Calculated properties

| compound | space group | case | functional | remark | result | experimental value |
|---|---|---|---|---|---|---|
| Na<sub>4</sub>HgSb<sub>2</sub> | R-3m | - | WC | without LO-TO splitting | highest Γ-point phonon frequency 206 cm^-1 | - |
| ordered Ge<sub>0.3</sub>Si<sub>0.7</sub> | Imm2 | - | DFT (PBEsol) | - | a 3.889 Å; b lattice parameter 3.891 Å; c 27.45 Å; crystal density 3.313 g/cm³; average distance from each atom to its closest neighbor 2.370 Å; shortest bond length from Si to its first coordination sphere 2.358 Å | - |
| nickel thiophosphate (NiPS<sub>3</sub>) | C2/m | ε<sub>biax</sub> = -1% in the (001) plane | r²SCAN+rVV10 | - | m<sub>h</sub>* (harmonic average over directions) 0.985 m₀; largest local magnetic moment (spin contribution) 1.343 μ_B; strain-induced change in total energy 2.373 meV per atom; mean in-plane stress σ<sub>∥</sub> (positive = tensile) -1.967 GPa | unstrained NiPS3 (monoclinic layered honeycomb, C2/m): ordered moment 1.05 μB (for Ni, quoted from earlier experiment) |
| In2PSb | P-4m2 | - | PBE0 | doubtful: the run may have ended in a false, metastable or unconverged electronic or spin state | calculated energy gap 0.00 eV | - |
| Fe2PtNi2 | Cm | - | DFT (PBEsol) | - | a 8.421 Å; b lattice parameter 2.604 Å; c 6.270 Å; crystal density 11.92 g/cm³; average distance from each atom to its closest neighbor 2.478 Å; lattice angle β of the conventional cell 120.8 degrees | - |
| CuHg<sub>4</sub>As<sub>3</sub> | P-6m2 | - | PET-OMat-S (machine-learned potential) | - | ΔH<sub>f</sub> 0.24 eV atom⁻¹ | - |
| FeCoPtNi | Pmmm | - | LAK | doubtful: it includes the strain energy of another functional's geometry | ΔH<sub>f</sub> -0.24 eV atom⁻¹ | - |
| FeNi | R-3m | - | LDA (VWN) | - | magnetic moment 1.58 Bohr magnetons per atom | FeNi (alloy, Fm-3m): saturation moment per atom 1.64 μB (magnetic induction) |
| 2H-CuScO2 | P63/mmc | - | WC | - | calculated energy gap 2.32 eV | CuScO2 (phase not stated): optical gap 3.3 eV |
| ordered W<sub>0.25</sub>Mo<sub>0.75</sub>S<sub>2</sub> | Imm2 | ε<sub>biax</sub> = -2.25% in the (010) plane | PBE+D3(BJ) | - | mean atomic volume 16.7 Å3/atom | - |
| gallium(II) selenide (GaSe) | - | two-dimensional crystal, +1% uniaxial strain along the shortest lattice vector | DFT (PBE) | - | E<sub>vac</sub> − E<sub>CBM</sub> 4.07 eV | - |
| tetragonal zirconium dioxide | - | ε<sub>biax</sub> = -1.5% in the (001) plane | r²SCAN+SOC | - | strain-induced change in total energy 9.392 meV per atom; mean in-plane stress σ<sub>∥</sub> (positive = tensile) -9.056 GPa | - |
| Tb3VCd5 | R-3 | - | DFT (PBE) | - | ΔH<sub>f</sub> -0.14 eV atom⁻¹ | - |
| AuVO<sub>2</sub> | R-3m | - | PET-OMAD-S (machine-learned potential) | - | C<sub>44</sub> 0.73 GPa; Poisson's ratio (Hill) 0.319 | - |
| SnGeS4 | - | sheet | MS2 | - | ionisation energy 6.84 eV | - |
| WMoSe3Te | P3m1 | -3% uniaxial strain along [1-100] | HSE06@PBE | - | calculated minimum vertical band gap 1.690 eV | - |